Compound	Space group	Case	Theory	Remark	Result	expt.
TiGeSi	C2/c	+1.6% biaxial strain in the (001) plane	PBE	-	DOS within ~0.2 eV of EF 0.356 states/eV per atom	-
Al6Ni5Co	P2/m, #10	biaxial ε∥ = -0.8%, (001) plane	MACE-MPA-0 (machine-learned potential)	-	E(ε) − E(0) 1.179 meV per atom; mean biaxial stress (tension positive) -1.961 GPa	-
Ge4Si3C3	R3m	at 3 GPa	r2SCAN	-	DOS within ~0.2 eV of EF 0.251 states/eV per atom	-
MnCo2Fe3	P-3m1, #164	lattice fixed to that of Fe3Co2Pt	PBEsol	-	DOS within ~0.2 eV of EF 0.899 states/eV per atom; degree of spin polarisation around EF 28.21 %; largest atomic spin magnetic moment 2.697 μB	-
HfZrPb2O6	Cm, #8	-	mBJ	doubtful	electron effective mass 0.43 mₑ	-
ZnMg2O3	P-3m1, #164	under uniaxial strain of +3% in the [0001] direction	revPBE+D3(BJ)	-	V/N 10 Å³/atom	-
chalcopyrite InAgTe2	-	-	PBEsol	-	V/N 33 Å³/atom	volume = 33.02 Å³/atom (diffraction)
Sn4InAu3	P-3m1, #164	biaxial ε∥ = -1.5%, (11-20) plane	PBEsol	-	a 4.349 Å; lattice parameter c 22.93 Å; theoretical density 10.27 g/cm3; mean nearest-neighbour distance 2.818 Å; shortest Sn–neighbor distance in the first coordination shell 2.784 Å; distance from Sn to its farthest first-shell neighbor 3.549 Å	-